We ran PET-MAD-S 1.6 (machine-learned potential) on tetragonal SrSn4 (I4/mmm) and found that its formation energy is -0.18 eV per atom. We ran LDA on trigonal Pt3Se4Te2 (P3m1) (remark: doubtful: it includes the strain energy of another functional's geometry) and found that its formation energy is -0.37 eV per atom. When tetragonal TeO2 (tellurium dioxide) (P4_2/mbc) is calculated with r2SCAN+D3(BJ), the formation energy is -1.05 eV per atom. As measured, TeO2 (P43212) has a formation enthalpy of -322.7 kJ/mol (298.15 K). We ran r2SCAN+SOC on monoclinic NbWTiC3 (Cm) and found that its formation energy is -0.23 eV per atom.